- tetragonal GeS2 in I-42d: MS2 theoretical bandgap 3.2 eV; vs experiment: GeS2 (phase not stated): band gap = 3.4 eV
- 4H-ZnS in P6_3mc, initial space group P63mc: PW91 theoretical bandgap 2.2 eV; vs experiment: band gap = 3.85 eV (4H)
- zinc-blende BAs, biaxially strained by +2.4% in the (110) plane, cell otherwise fixed: GW (G0W0 from PBE) theoretical bandgap 1.6 eV; vs experiment: unstrained BAs (zincblende, F-43m): band gap = 1.82 eV
- Föppl-structure LiO, +3% (11-20) biaxial strain: GGA-PBEsol theoretical bandgap 2.0 eV; vs experiment: unstrained LiO (P63/mmc): optical gap = 3.0 eV (powder, 295 K, UV/Vis diffuse reflectance)
- zinc-blende InP in F-43m, +0.75% biaxial strain in the (111) plane: HSE06@PBE theoretical bandgap 1.2 eV; vs experiment: unstrained InP (F-43m): band gap = 1.35 eV (300 K)
- antifluorite Na2Se, -1% (110) biaxial strain: GW (G0W0 from PBE) theoretical bandgap 3.6 eV
- delafossite GaCuO2 in R-3m, +2% (0001) biaxial strain: HSE06 hybrid DFT theoretical bandgap 2.3 eV; vs experiment: unstrained GaCuO2 (R-3m): band gap = 2.55 eV (powder, optical absorption)
- Al4CuRh in I422: RPBE theoretical bandgap 0.0 eV
- monoclinic ZrO2 in P2_1/c: HSE06@PBE theoretical bandgap 5.6 eV; vs experiment: band gap = 5.5 eV
- antifluorite Li2S in Fm-3m, at 15 GPa: HSE06@PBE theoretical bandgap 4.1 eV
- NbHfCSi in P4/mmm: GGA-PBE theoretical bandgap 0.0 eV
- InScN2 in P-4m2: MS2 theoretical bandgap 1.3 eV
- Al2PSb in P-4m2, uniaxial [001] strain of +0.75%: GGA-PBEsol theoretical bandgap 0.5 eV
- ZnSe: r2SCAN meta-GGA theoretical bandgap 1.9 eV; vs experiment: band gap = 2.7 eV (p-type)
- CdTe, +2.4% (001) biaxial strain: GGA-PBE theoretical bandgap 0.4 eV; vs experiment: unstrained CdTe (cubic, F-43m): band gap = 1.44 eV (direct)
- luzonite Cu3AsS4: optB88-vdW theoretical bandgap 0.0 eV; vs experiment: band gap = 1.2 eV